First-principles data

- ordered ZnS0.25Se0.5Te0.25 (Pmm2, orthorhombic), uniaxially strained by -1% along [100]: HSE03 calculated smallest direct gap 1.923 eV
- InGa2N3 (Cm), +3% biaxial strain in the (001) plane: HSE06@PBE calculated smallest direct gap 1.707 eV
- ordered CaZr0.5Ti0.5O3 (P4mm, tetragonal): HSE calculated smallest direct gap 4.192 eV
- TiSrO3 (P4mm, tetragonal): PBE0 calculated smallest direct gap 4.597 eV [measured: TiSrO3 (cubic perovskite): smallest direct gap 3.75 eV (Γ-Γ)]
- CdPTe3 (R-3, rhombohedral): r2SCAN+rVV10 calculated smallest direct gap 0.828 eV
- β-Li2SO4 (P21/c), -3% uniaxial strain along [010]: r²SCAN calculated smallest direct gap 6.829 eV
- GeO2 (C2/c, monoclinic): GGA-PBEsol calculated smallest direct gap 3.616 eV [measured: GeO2 (rutile, P42/mnm): band gap 4.68 eV]
- AlAuC2O6 (R-3, rhombohedral): GW (G0W0 from PBEsol) calculated smallest direct gap 3.563 eV
- ordered PbHf0.5Zr0.5O3 (I4mm, tetragonal): r2SCAN+rVV10 calculated smallest direct gap 3.000 eV
- ZrGeO4 (I-4m2, tetragonal): GGA-PBEsol calculated smallest direct gap 3.163 eV
- ordered In1.5Ga0.5O3 (R3, rhombohedral): HSE06@PBE calculated smallest direct gap 3.039 eV
- Ge2O3H2 (R-3, rhombohedral): r2SCAN+D3(BJ) calculated smallest direct gap 5.184 eV
- RbGeBrI2 (Cm, monoclinic): PBE0 calculated smallest direct gap 2.077 eV
- ordered AgCl0.25I0.75 (P3m1, trigonal): HSE06@PBE calculated smallest direct gap 2.043 eV
- In2ScYN4 (Cm, monoclinic): GW (G0W0 from PBE) calculated smallest direct gap 1.804 eV
- NbScBa2O6 (P4/mmm, tetragonal), uniaxially strained by -0.5% along [110]: GGA-PBEsol calculated smallest direct gap 0.682 eV
- Ge3N2P2 (P2_1/m, monoclinic): HSE03 calculated smallest direct gap 1.452 eV
- MgS (P6_3mc, hexagonal): GW (G0W0 from PBEsol) calculated smallest direct gap 5.009 eV
- NbK3O8 (I-42m, tetragonal), +1.2% isotropic strain within the (100) plane: PBE0@PBE calculated smallest direct gap 6.027 eV
- Sn2Rb2O3 (R-3m, rhombohedral): DFT-LDA calculated smallest direct gap 1.146 eV
- TiSi2O6 (C2), -0.5% biaxial strain in the (100) plane: r²SCAN calculated smallest direct gap 4.798 eV
- Cu4OS (P-43m), +2% uniaxial strain along [111]: HSE calculated smallest direct gap 2.373 eV
- HfGeO4 (P4/nbm, tetragonal): GW (G0W0 from PBEsol) calculated smallest direct gap 6.006 eV
- MgCaAsI (Pmm2, orthorhombic): HSE calculated smallest direct gap 2.085 eV
- α-MoTe2, pressure: 1 GPa: rev-vdW-DF2 calculated smallest direct gap 1.044 eV [measured: MoTe2 (P63/mmc) at ambient pressure: smallest direct gap 1.03 eV (room-temperature photoluminescence)]
- TiZnLi2H8 (P-1, triclinic), +3% [001] uniaxial strain, lateral dimensions fixed: PBE0 calculated smallest direct gap 3.158 eV
- PtZnF6 (R-3, rhombohedral): HSEsol calculated smallest direct gap 4.069 eV
- tetragonal NbKO3, (001)-plane biaxial strain: -2.4%, cell clamped out of plane: GW (G0W0 from LDA) calculated smallest direct gap 4.129 eV
- PbSi5N8 (R-3m, rhombohedral), using the GeSi5N8 cell parameters: PBE0@PBE calculated smallest direct gap 3.272 eV
- TiS2, two-dimensional crystal, using the HfS2 cell parameters: GGA-PBEsol calculated smallest direct gap 0.579 eV
- hexagonal LaCl3, -2.4% isotropic strain within the (0001) plane: GW (G0W0 from PBE) calculated smallest direct gap 7.195 eV [measured: unstrained LaCl3 (P63/m): band gap 7.0 eV]
- ordered Cd0.5Hg0.5Se0.5Te0.5 (I-4m2, tetragonal): B3LYP (remark: doubtful: the run may have ended in a false, metastable or unconverged electronic or spin state) calculated smallest direct gap 0.377 eV